Calculated properties

## triclinic Ca2V2O7 (space group P-1, triclinic), ion: Cu, by: interstitial, directions: 1
a search for hops corrected in HSE06 (with a learned potential, which alone relaxed some or all structures) results
HSE06-calculated migration energy Em of Cu_i along the easiest route: 0.84 eV

## triclinic Bi14WO24 (space group P1, triclinic)
the study of doping limits (r2SCAN, against HSE06's band edges) results
n-type doping limit below the CBM: 1.32 eV

## triclinic CeHf3O8 (space group P-1, triclinic)
r2SCAN results
density: 9.10 g/cc
energy relative to the most stable decomposition products: 62 meV per atom
cohesive energy (E_coh): 7.53 eV/atom

## double perovskite LiLa2MoO6
r2SCAN+U results
maximum local moment m_max: 0.51 μB
net magnetization: 0.09 T
energetic preference for ferromagnetism over the lowest-lying alternative ordering: 1 meV per magnetic atom

## tetragonal Zr3Si2 (space group P4/mbm, tetragonal), (2 1 1) facet
r2SCAN+rVV10 results
workfunction: 3.77 eV

## MnSiO3 clinopyroxene, (0 1 0) facet
r2SCAN+U results
E_surf: 0.91 J m⁻²

## rhombohedral MgZnTi2O6 (space group R3, rhombohedral)
r2SCAN+rVV10 results
density: 4.59 g/cc
energy relative to the most stable decomposition products: -2 meV per atom
cohesive energy (E_coh): 6.05 eV/atom

## orthorhombic Sc6Co5 (space group Immm, orthorhombic), (0 1 1) facet
r2SCAN results
E_surf: 1.55 J m⁻²

## Ti3PdZn2 (space group P4mm), (001) surface
r2SCAN results
r2SCAN-calculated hydrogen adsorption energy ΔE_H: -0.72 eV

## Ti2VO5 (space group Cmcm)
r2SCAN+U results
formation energy: -3.02 eV/atom

## CsZnScS3 (space group Cmcm)
r2SCAN+rVV10 results
formation energy: -1.70 eV/atom

## monoclinic Sr2BeO3 (space group C2/c, monoclinic), (0 0 1) facet
r2SCAN+rVV10 results
IP: 3.23 eV

## ZrFe3Ge2 (space group P63/mmc), (10-12) surface
r2SCAN results
workfunction: 3.96 eV

## orthorhombic HfZr2 (space group Cmcm, orthorhombic)
r2SCAN results
atomic volume: 23.1 A^3/atom

## monoclinic Y6Ir2O (space group C2/m, monoclinic)
r2SCAN results
elastic shear modulus: 29 GPa
Young's modulus of elasticity: 75 GPa

## Ba2GaGeP (space group P21/m)
r2SCAN results
density: 4.59 g/cc
energy relative to the most stable decomposition products: 41 meV per atom
cohesive energy (E_coh): 3.70 eV/atom

## orthorhombic Y12Pd5In (space group Immm, orthorhombic), (1 1 0) facet
r2SCAN results
workfunction: 3.39 eV

## rhombohedral Y2Co3Si (space group R-3m, rhombohedral)
PBEsol results
elastic shear modulus: 54 GPa
Young's modulus of elasticity: 143 GPa

## tetragonal ThOSe (space group P4/nmm, tetragonal)
DD-r2SCANH with spin-orbit coupling results
calculated bandgap: 1.72 eV
experimental value: band gap 1.65 eV (single crystal, single-crystal optical absorption)

## orthorhombic ScAsS (space group Pnma, orthorhombic)
r2SCAN+rVV10 results
bulk modulus B0: 99 GPa

## triclinic MnIn8(PF6)7F6 (space group P1, triclinic)
r2SCAN results
formation energy: -2.60 eV/atom

## dolomite-type MgSn(BO3)2
DD-RSH-CAM with spin-orbit coupling results
calculated Eg^dir − Eg (DD-RSH-CAM): 0.10 eV

## α-PbO2-type MgF2
r2SCAN results
electronic part of the relative permittivity (εel): 1.97
min ω_opt(Γ): 149 cm-1
highest phonon frequency at Γ with the non-analytical term correction: 625 cm-1
experimental value: MgF2 (rutile, P42/mnm): electronic permittivity 1.9

## KLiSi2O5 (space group P21)
r2SCAN results
density: 2.57 g/cc
energy relative to the most stable decomposition products: -15 meV per atom
cohesive energy (E_coh): 5.69 eV/atom

## hexagonal Pt2Sn3 (space group P63/mmc, hexagonal)
r2SCAN results
atomic volume: 21.6 A^3/atom
experimental value: volume 21.08 Å³/atom (diffraction)

## rock-salt LaO, (3 1 1) facet
r2SCAN results
E_surf: 1.04 J m⁻²

## trigonal CaAlSiH (space group P3m1, trigonal)
r2SCAN results
density: 2.29 g/cc
energy relative to the most stable decomposition products: 5 meV per atom
cohesive energy (E_coh): 3.64 eV/atom

## tetragonal VNi (space group I41/amd, tetragonal), (1 1 1) facet
r2SCAN results
workfunction: 4.16 eV

## tetragonal SmZrPt6 (space group P4/mmm, tetragonal), (1 1 2) facet
r2SCAN results
energy of adsorption of OH (r²SCAN meta-GGA): -0.85 eV
energy of adsorption of OOH (r²SCAN meta-GGA): 2.54 eV
ΔEad(OH) − ΔEad(OOH) from DFT with r²SCAN: -3.391 eV

## monoclinic C6N4 (space group P21/c, monoclinic)
a fit to the RPA's screening (on r2SCAN's bands) results
range-separation parameter μ: 1.26 Å⁻¹

## RaZn2O3 (space group Immm)
HSE06 results
calculated bandgap: 2.88 eV

## orthorhombic Sb2TeS5 (space group Cmcm, orthorhombic)
r2SCAN+rVV10 results
calculated bandgap: 0.42 eV